1. ScYAl$_2$N$_4$ in P4/mmm: DFT (LDA) (remark: doubtful: it includes the strain energy of another functional's geometry) formation enthalpy -1.61 eV per atom
2. rhombohedral cesium germanium bromide in R3m: DFT (LDA) hole effective mass m$_h$* harmonically averaged over directions 0.061 m0
3. Re$_3$B in Cmcm, at a pressure of 9 GPa: DFT (r2SCAN) calculated E$_g$ 0.00 eV [lab value: Re3B (Cmcm) at ambient pressure: band gap 0 eV (a metal, no gap)]
4. TlGeI3 in R3m: DFT (r2SCAN) formation enthalpy -0.59 eV per atom
5. zinc blende cadmium selenide in F$\bar{4}$3m: DFT (r2SCAN) cell volume per atom 28.8 A^3/atom [lab value: CdSe (P63mc): volume 28.05 Å³/atom (diffraction)]
6. Ag$_2$CuAl$_2$ in I4/mmm: DFT-PBE (remark: doubtful: it includes the strain energy of another functional's geometry) formation enthalpy -0.10 eV per atom
7. W$_2$MoSi$_6$ in C222, under biaxial strain of +0.8% in the (100) plane: DFT (r2SCAN) lattice parameter a 4.565 angstrom, b-axis lattice constant 8.004 angstrom, c-axis lattice parameter 6.652 angstrom, D$_{calc}$ 8.637 g/cm3, average nearest-neighbor distance ⟨d$_{NN}$⟩ 2.573 angstrom, smallest first-neighbour distance of molybdenum 2.583 angstrom
8. In2GaAlSb4 in Pmm2, +1.5% uniaxial strain along [010]: DFT (r2SCAN) longest center-to-vertex distance in the Al coordination polyhedron 2.714 angstrom, mean strain normal to the load axis -0.387 %
9. ordered ZnS$_{0.75}$Se$_{0.25}$ in P3m1, under biaxial strain of +0.5% in the (0001) plane: HSE06@PBE calculated E$_g$ 2.73 eV
10. EuSn3 in Pm-3m: DFT-PBEsol (remark: not the ground state) cell volume per atom 25.7 A^3/atom
11. SnMgO2 in P4mm: hybrid DFT (HSE06) calculated smallest valence-to-conduction band gap at the same k-point 2.862 eV
12. BeZnS$_2$ in P3m1, (0001) plane strained biaxially by +3%, remaining dimensions unchanged: DFT-PBE (remark: without LO-TO splitting) highest optical phonon frequency at Γ 529 cm-1
13. ordered Ge$_{0.25}$Si$_{0.75}$ in R3m, under biaxial strain of +1.5% in the (0001) plane: DFT (LDA) calculated E$_g$ 0.42 eV
14. wurtzite magnesium oxide in P6$_3$mc, -2.4% axial strain in the [1$\bar{1}$00] direction: rigid-ion Morse (force field) cell volume per atom 12.0 A^3/atom [lab value: unstrained MgO (Fm-3m): volume 9.28 Å³/atom (77 K, diffraction)]
15. ordered Ga$_{0.5}$Al$_{0.5}$Bi in P$\bar{4}$m2: B3LYP calculated smallest valence-to-conduction band gap at the same k-point 0.483 eV
16. TiIrNi$_2$Si$_4$ in Pm: SevenNet-l3i5 (machine-learned potential) cell volume per atom 12.9 A^3/atom
17. Ta2VMn in P2/m, +1% biaxial strain in the (001) plane: DFT-PBE longest center-to-vertex distance in the Mn coordination polyhedron 3.172 angstrom, lattice strain perpendicular to the (001) planes -1.006 %
18. W3AlMo2N6 in Cm: DFT-PBE density of states within about 0.4 eV of the Fermi energy 0.322 states/eV per atom
19. Cd$_2$Sn$_2$SeTe$_3$ in P4/mmm: MACE-MPA-0 (machine-learned potential) cell volume per atom 29.4 A^3/atom
20. lithium metagermanate in Cmc2$_1$: DFT-PBE cell volume per atom 11.0 A^3/atom [lab value: volume 10.66 Å³/atom (diffraction)]
21. CoRh$_3$ in Cmmm: SevenNet-0 (machine-learned potential) (remark: doubtful: it relaxed to a cell whose proportions differ from the given one's by over 8%; without LO-TO splitting) highest optical phonon frequency at Γ 250 cm-1
22. scheelite-type yttrium orthovanadate: DFT (r2SCAN) (remark: doubtful: it includes the strain energy of another functional's geometry) formation enthalpy -3.29 eV per atom
23. HfRuN$_2$ in P$\bar{6}$m2, at the lattice parameters of HfZrN$_2$: rVV10 (remark: doubtful) Fermi-surface average of v$_F$ 2.174 10⁵ m/s
24. Ni2AgCu3 in Pm: revPBE calculated E$_g$ 0.00 eV